Simulation summary

compound, space group, case, functional, remark, result, observed
1T-palladium disulfide, -, -, vdW-DF-cx, -, elastic constant C13 47.86 GPa; elastic constant C33 78.50 GPa; elastic constant C44 40.24 GPa; Poisson's ratio (Hill average) 0.274, -
Ni2PdTiGe2, "P4mm, #99", -, PBEsol, -, density of states within about 0.2 eV of the Fermi level 1.059 states/eV per atom; spin polarisation near the Fermi level -1.67 %; shear modulus (Hill average) 41.61 GPa; Young's modulus (Hill average) 115.4 GPa; elastic constant C11 196.5 GPa; elastic constant C12 144.0 GPa, -
indium(III) antimonide (InSb), "R3m, #160", same cell size and shape as BiSb, PET-MAD-S 1.6 (machine-learned potential), -, shear modulus (Hill average) 9.59 GPa; Young's modulus (Hill average) 24.52 GPa; elastic constant C11 36.22 GPa; elastic constant C12 14.15 GPa; elastic constant C13 9.90 GPa; elastic constant C33 28.31 GPa, "unstrained InSb (F-43m): shear modulus = 22.1 GPa (isotropic average of measured elastic constants); unstrained InSb (zincblende, F-43m): Young's modulus = 61.9 GPa (isotropic polycrystal average)"
Cu8Li, "I4/mmm, #139", -, LDA, doubtful: it includes the strain energy of another functional's geometry, energy of formation 0.00 eV per atom, -
ZrCaSiGeO7, "P1, #1", "biaxial ε∥ = -2.4%, (001) plane", PBEsol, -, volume 12.6 Å³ per atom, -
ordered Mg0.5Zn0.5S, "Pmc2_1, #26", -, TASK, -, calculated smallest direct gap 4.516 eV, -
Ga3Al2N3As2, "C2, #5", -, PBEsol, -, volume 14.7 Å³ per atom, -
ordered Hg0.6Zn0.4Se, "Cm, #8", -, vdW-DF2, -, volume 30.4 Å³ per atom, -